DFT results

Formula, Symmetry, System, Functional, Result, observed
VMoO5, P4/n, -, r2SCAN+U+rVV10, energy of formation -2.15 eV per atom, -
SrEuSe2, P-3m1, -, r²SCAN, theoretical band gap 0.19 eV, -
tetragonal NaIn3Te4, I422, -, HSEsol, energy of formation -0.53 eV per atom, -
orthorhombic HfAuAl, Pnma, -, r²SCAN, volume 18.0 Å³ per atom, -
hexagonal Th2Ru9B6, P6/mmm, no spin, r²SCAN, density 10.18 g/cm³; cohesive energy 6.61 eV/atom; states at Fermi level 0.688 per eV per atom, -
KNi2F6, P-31m, -, r2SCAN+rVV10, theoretical band gap 0.00 eV, -
CdSnSeBr2, Cmcm, -, G0W0 with the Wannier-Mott model (from r2SCAN), energy of the lowest direct exciton by G0W0 and the Bethe-Salpeter equation 3.14 eV, -
trigonal ZrSnCl6, P-31c, -, HSE, theoretical band gap 3.67 eV, -
hexagonal CaZnIn, P63/mmc, -, r²SCAN, volume 23.7 Å³ per atom, -
triclinic (SBr2)(POBr3), P-1, -, r2SCAN+D4, volume 30.2 Å³ per atom, -
CuCrF5, C2/c, -, r²SCAN, volume 12.0 Å³ per atom, -
monoclinic CaP2O4F4, C2/c, -, r2SCAN+rVV10, theoretical least direct gap 7.02 eV, -
monoclinic Mg5ZnAs4, Pm, -, r2SCAN+rVV10, energy of formation -0.68 eV per atom, -
orthorhombic CrSF, Pmmn, -, r2SCAN+rVV10, density 3.72 g/cm³; energy above competing phases 134 meV/atom; cohesive energy 4.42 eV/atom, -
monoclinic Ag2AuSbS3, Cc, -, r2SCAN+rVV10, net moment 0.00 μB per atom, -
tetragonal YAu9, P4/m, -, r²SCAN, volume 18.4 Å³ per atom, -
orthorhombic Ta3V2WSi, Cmm2, -, r²SCAN, net moment 0.00 μB per atom, -
tetragonal AuInGa, P4/nmm, -, r²SCAN, energy of formation -0.25 eV per atom, -
hexagonal TlTe, P-62m, -, r2SCAN+rVV10, density 7.10 g/cm³; energy above competing phases 89 meV/atom; cohesive energy 2.62 eV/atom; states at Fermi level 0.05 per eV per atom, "TlTe (tetragonal, I4/mcm): density 8.42 g/cm³"
tetragonal EuFe2As2, I4/mmm, -, GGA-PBE, largest atomic moment 6.72 μB; magnetisation 0.94 T; size of the spin polarisation at Fermi level 34 %; lead of parallel spins over the best other order 9 meV per magnetic atom, "ordered moment 6.8 μB (for Eu, in the orthorhombic phase that it takes on cooling); EuFe2As2 (Fmmm): saturation moment per atom 1.4 μB (in a saturating field, along c, 2 K, SQUID magnetometry)"
monoclinic CaCo2O4, Pm, -, r2SCAN+rVV10, volume 10.6 Å³ per atom, -
Cr3TeBr7, P3m1, -, r²SCAN, density 4.48 g/cm³; energy above competing phases 11 meV/atom; cohesive energy 2.99 eV/atom, -
orthorhombic BaCo2O4, P212121, -, r2SCAN+U, volume 15.5 Å³ per atom, -
Rh2Sb3, P63/mmc, -, GGA-PBE, volume 21.5 Å³ per atom, -